Simulation summary

LAK predicts that CdSnS2 (space group P4/mmm) has a density of states within about 0.2 eV of the Fermi energy of 0.135 states/eV per atom.

mBEEF gives Ti3MoAl2 (space group P4/mmm) (cell parameters taken from Ti3MoGa2) a calculated bandgap energy of 0.00 eV.

In the lab, Sc2Si2O7 (C2/m) shows a volume of 11.47 Å³/atom (diffraction). r²SCAN+D3(BJ)-ATM predicts that thortveitite (scandium pyrosilicate) has a volume per atom of 11.4 Å^3/atom.

Experimentally, Mg0.25Zn0.75O (alloy, wurtzite, P63mc) has a band gap of 3.8 eV (film, 300 K, optical absorption). DFT (r2SCAN) predicts that MgZn3O4 (space group P-43m) has a calculated smallest direct gap of 1.826 eV.